DFT results

With DFT (r2SCAN), we obtain for titanium tantalum silicide (TiTaSi₄) (F222, #22) a D(E) averaged from about 0.4 eV below to about 0.4 eV above E_F of 0.271 states/eV per atom.
Calculations on the (100) surface of CoNiSi (Pmn21) (7.4 Å film) with DFT (r2SCAN) yield a work function of 4.95 eV.
Calculations on ordered Mg₀.₇₅Cd₀.₂₅F₂ (P2/m, #10) with DFT (PBE) (remark: doubtful: the cell isn't fully relaxed) yield a mean atomic volume of 12.8 Å3/atom.
With DFT (PBEsol), we obtain for the neutral Nb vacancy (site 1 of 2) in potassium barium niobium oxide (KBa₂Nb₃O₉) (P3̄m1, #164) (30-atom cell) an average outward displacement of the defect's nearest neighbors of 0.146 Å and a maximum atomic displacement in the host lattice of 0.176 Å.
Calculations on a two-dimensional crystal of PbFCl-type SrFI (2 layers) with SevenNet-0+D3(BJ) (machine-learned potential) (remark: without LO-TO splitting) yield a maximum zone-center phonon frequency (no LO-TO splitting) of 281 cm⁻¹.
With DFT (r2SCAN), we obtain for the sodium antimonite (001) surface (C2/c, #15) (8.7 Å film) a surface energy of 0.46 J m⁻².
With optB88-vdW, we obtain for a (010) slab of strontium hafnium ruthenium silicide (SrHfRu₄Si₄) (C2/m, #12) (6.2 Å film) a D(E) averaged from about 0.2 eV below to about 0.2 eV above E_F of 0.635 states/eV per atom.
Calculations on the fcc copper (110) surface (8.9 Å film) with EAM (force field) yield a surface energy of 1.48 J m⁻². As measured, Cu (Fm-3m) has a mean surface energy of 1.67 J/m².
With DFT (LDA), we obtain for löllingite (iron diarsenide) a theoretical bandgap energy of 0.20 eV. As measured, FeAs2 (Pnnm) has a band gap of 0.22 eV.
With DFT (r2SCAN), we obtain for FeCoNi (I4mm) a D(E) averaged from about 0.2 eV below to about 0.2 eV above E_F of 0.821 states/eV per atom, an average Fermi velocity of 3.219 10⁵ m/s, a spin polarisation near the Fermi level of -64.92 % and a largest atomic spin magnetic moment of 2.820 μ_B.
With PBE0, we obtain for indium gallium aluminum nitride (InGaAl₂N₄) (R3m, #160) a theoretical largest energy gap near the Fermi level of 2.788 eV and a theoretical occupied-unoccupied gap of 2.788 eV.
Calculations on cobalt ruthenium silicide (Co₃RuSi₈) (Pm3̄m, #221) with MACE-MPA-0 (machine-learned potential) yield a mean atomic volume of 13.5 Å3/atom.
With PET-MAD-S 1.6 (machine-learned potential), we obtain for CdHg₂STe₂ (P3m1, #156) a ΔH_f of -0.35 eV per atom.
Calculations on indium aluminum nitride (InAl₂N₃) (P3m1, #156) with HSE06@PBE yield a theoretical direct band gap of 2.186 eV.
With DFT (PBEsol), we obtain for Ga substituting for Si in Cs₂SiSe₄ (P1̄, #2) (1 in 4) a substitution energy E_sub of 0.94 eV.
Calculations on a two-dimensional crystal of WSeTe (P3̄m1, #164) (2 layers) with DFT (LDA) yield an electron affinity (EA) of 3.59 eV.
With HSE06@PBE, we obtain for the wurtzite gallium arsenide (101̄0) surface (10.3 Å film) a theoretical bandgap energy of 1.67 eV. In experiments on GaAs (phase not stated), the band gap is 1.43 eV (low-temperature grown).
With HSE06@PBE, we obtain for ordered ZnS₀.₅Te₀.₅ (R3m, #160) a theoretical bandgap energy of 1.14 eV. When ZnS0.5Te0.5 (alloy) is measured, the band gap is 2.36 eV.
Calculations on the cesium hexafluorosilicate (110) surface (Fm3̄m, #225) (12.5 Å film) with HSE06@PBE yield a theoretical direct band gap of 8.474 eV.
With DFT (PBE), we obtain for the (11-20) surface of ferroelectric LiNbO3 (R3c) (10.4 Å film) an electron affinity (EA) of 3.51 eV. When LiNbO3 (R3c) is measured, the electron affinity is 1.5 eV.
Calculations on Al substituting for C in SiCO₄ (C222₁, #20) (1 in 4) with DFT (PBEsol) yield an a of 6.579 Å, a lattice constant b of 6.522 Å, a lattice parameter c of 6.416 Å, a mean distance between the dopant and its 4 nearest neighbours of 1.733 Å and a relative variation of the volume per atom of 12.48 %.
Calculations on the neutral S vacancy (next to 3 W) in TaWS₂Se₂ (P3m1, #156) (24-atom cell, from the pure elements) with PET-OMat-S (machine-learned potential) (remark: doubtful: it includes the strain energy of another functional's geometry) yield a formation energy E_f of 3.41 eV.
With DFT (LDA), we obtain for the (110) surface of VFeCoAl (F-43m) (7.9 Å film) a magnetic moment per atom of 0.00 Bohr magnetons per atom.
Calculations on the neutral Cu vacancy in CuSi₂P₃ (P3m1, #156) (24-atom cell, from the pure elements) with DFT (PBE) yield a formation energy E_f of 1.14 eV.